DFT results

compound  symmetry  case  experiment  theory  remark  result
trigonal In3Al3P2As4  P3m1  Ge-on-P substitution (next to 4 Al), 1 out of 6  -  r2SCAN+D3(BJ)-ATM  doubtful  energy of substitution 2.0 eV
hexagonal Sc8Te  P-62m  -  -  DFT-HSE06  doubtful: it includes the strain energy of another functional's geometry  formation energy -0.4 eV/atom
trigonal BaSbAsO6  P312  -  -  MACE-MPA-0 (machine-learned potential)  without LO-TO splitting  top zone-centre optical mode 673 cm-1
hexagonal CaAlAsO  P6_3mc  (11-20)-oriented surface, film thickness 3.9 Å  -  DFT-HSE06  -  mean distance to the closest neighbouring atom 1.984 angstrom; film thickness t from the outermost nuclear positions 2.532 angstrom; minimum nearest-neighbour distance 1.693 angstrom
rhombohedral NaSmTe2  R-3m  (11-20)-oriented surface, film thickness 9.0 Å  -  DFT-PBEsol  -  mean distance to the closest neighbouring atom 3.073 angstrom; film thickness t from the outermost nuclear positions 7.058 angstrom; minimum nearest-neighbour distance 3.018 angstrom
cubic MgO2  Pa-3  -  MgO2 (Pa-3): optical gap = 4.41 eV (nanostructure, UV-Vis absorption)  MN12-SX  -  calculated largest gap near EF 6.819 eV; calculated E_LUMO − E_HOMO 6.819 eV
trigonal V2CS2  P-3m1  nanosheet, 3L  -  DFT (LDA)  -  work function 5.8 eV
triclinic Ti4TaMo3C6  P1  -  -  HISS+SOC  -  calculated electronic band gap 0.0 eV
Mg3Au2In  Pmc21  (110) surface, 11.9 Å film  -  PET-MAD-S 1.6 (machine-learned potential)  -  γ_surf 1.0 J m-2
tetragonal La2Ir4CuAs3  P-4m2  -  -  DFT-PBEsol  -  electronic density of states near the Fermi level (within about 0.4 eV) 0.448 states/eV per atom
trigonal Sr2CaAg3  P-3m1  -  -  PET-OMAD-S (machine-learned potential)  -  incompressibility 34 GPa
rhombohedral ZnNbF6  R-3  -  -  DFT-PBEsol  -  elastic stiffness constant C33 70.07 GPa; elastic stiffness constant C44 28.62 GPa; Poisson's ratio (Voigt–Reuss–Hill average) 0.114; longitudinal wave speed cL in a polycrystal 3.296 km s⁻¹; transverse elastic wave velocity in the polycrystal 2.176 km s⁻¹; Debye characteristic temperature from elastic data 294.6 K